Simulation summary

According to DFT (r2SCAN), orthorhombic Fe$_{3}$Co$_{5}$ (Cmmm) has a largest atomic moment of 3.05 μB, a magnetisation of 2.35 T, a size of the spin polarisation at Fermi level of 58 % and a lead of parallel spins over the best other order of 139 meV per magnetic atom.
At the r2SCAN+U level, murdochite (PbCu$_{6}$O$_{8}$) shows a largest atomic moment of 0.62 μB, a magnetisation of 0.00 T and a lead of parallel spins over the best other order of -52 meV per magnetic atom.
At the DFT (r2SCAN) level, cubic Yb$_{3}$Ga$_{2}$Si$_{3}$O$_{12}$ (Ia$\bar{3}$d) (remark: the magnetic order is undecided) shows a largest atomic moment of 0.06 μB, a magnetisation of 0.01 T and a size of the spin polarisation at Fermi level of 90 %.
According to DFT (r2SCAN), orthorhombic NaCoMnO$_{4}$ (Pmmn) has a largest atomic moment of 2.53 μB, a magnetisation of 0.00 T and a lead of parallel spins over the best other order of -6 meV per magnetic atom.
At the DFT (r2SCAN) level, L21 Co$_{2}$HfAl shows a largest atomic moment of 1.18 μB, a magnetisation of 0.00 T, a size of the spin polarisation at Fermi level of 0.00 % and a lead of parallel spins over the best other order of -37 meV per magnetic atom. As measured, it has a saturation moment per atom of 0.205 μB.
According to DFT (r2SCAN), rhombohedral Al$_{3}$Cr$_{4}$TiO$_{12}$ (R$\bar{3}$) has a largest atomic moment of 2.39 μB, a magnetisation of 0.00 T and a lead of parallel spins over the best other order of -77 meV per magnetic atom.
According to r2SCAN+U, orthorhombic Ca$_{4}$Cr$_{3}$VO$_{16}$ (C222) (remark: the magnetic order is undecided) has a largest atomic moment of 0.22 μB, a magnetisation of 0.04 T, a size of the spin polarisation at Fermi level of 99 % and a lead of parallel spins over the best other order of 0.0 meV per magnetic atom.
According to DFT (r2SCAN), Fe3Si (P63/mmc) has a largest atomic moment of 2.51 μB, a magnetisation of 1.82 T, a size of the spin polarisation at Fermi level of 17 % and a lead of parallel spins over the best other order of 51 meV per magnetic atom. Experiment gives Fe3Si (DO3, Fm-3m) an ordered moment of 2.3 μB (for Fe, B site, neutron diffraction). Experiment gives Fe3Si (Fm-3m) a saturation magnetisation of 1.24 T.
At the r2SCAN+U level, monoclinic Ca$_{2}$FeAlO$_{5}$ (C4AF) (P2$_{1}$/m) shows a largest atomic moment of 3.96 μB, a magnetisation of 0.00 T and a lead of parallel spins over the best other order of -10 meV per magnetic atom.
At the r2SCAN+U level, orthorhombic CuNiAsO$_{4}$ (Cmcm) shows a largest atomic moment of 1.72 μB, a magnetisation of 0.00 T and a lead of parallel spins over the best other order of -6 meV per magnetic atom.
At the DFT (r2SCAN) level, monoclinic Na$_{11}$Nb$_{4}$O$_{16}$ (C2/m) (remark: the magnetic order is undecided) shows a largest atomic moment of 0.20 μB, a magnetisation of 0.03 T and a lead of parallel spins over the best other order of 1 meV per magnetic atom.
According to DFT (r2SCAN), orthorhombic NbFeAl$_{2}$ (Pbam) (remark: the magnetic order is undecided) has a largest atomic moment of 2.20 μB, a magnetisation of 0.00 T, a size of the spin polarisation at Fermi level of 0.00 % and a lead of parallel spins over the best other order of -2.2 meV per magnetic atom.
According to DFT (r2SCAN), FeB3 (C2/m) (remark: the magnetic order is undecided) has a largest atomic moment of 0.69 μB, a magnetisation of 0.00 T, a size of the spin polarisation at Fermi level of 0.00 % and a lead of parallel spins over the best other order of -4 meV per magnetic atom.
At the DFT (r2SCAN) level, triclinic La$_{8}$ScTi$_{3}$Ru$_{4}$O$_{24}$ (P$\bar{1}$) shows a largest atomic moment of 0.32 μB, a magnetisation of 0.02 T, a size of the spin polarisation at Fermi level of 93 % and a lead of parallel spins over the best other order of 9 meV per magnetic atom.
At the DFT (r2SCAN) level, monoclinic Ni$_{3}$Cu$_{2}$ (C2/m) (remark: the magnetic order is undecided) shows a largest atomic moment of 0.79 μB, a magnetisation of 0.00 T, a size of the spin polarisation at Fermi level of 0.00 % and a lead of parallel spins over the best other order of -2 meV per magnetic atom.
According to DFT (r2SCAN), monoclinic Ti$_{6}$BN$_{3}$ (P2$_{1}$/m) (remark: the magnetic order is undecided) has a largest atomic moment of 0.08 μB, a magnetisation of 0.03 T, a size of the spin polarisation at Fermi level of 4 % and a lead of parallel spins over the best other order of 0.0 meV per magnetic atom.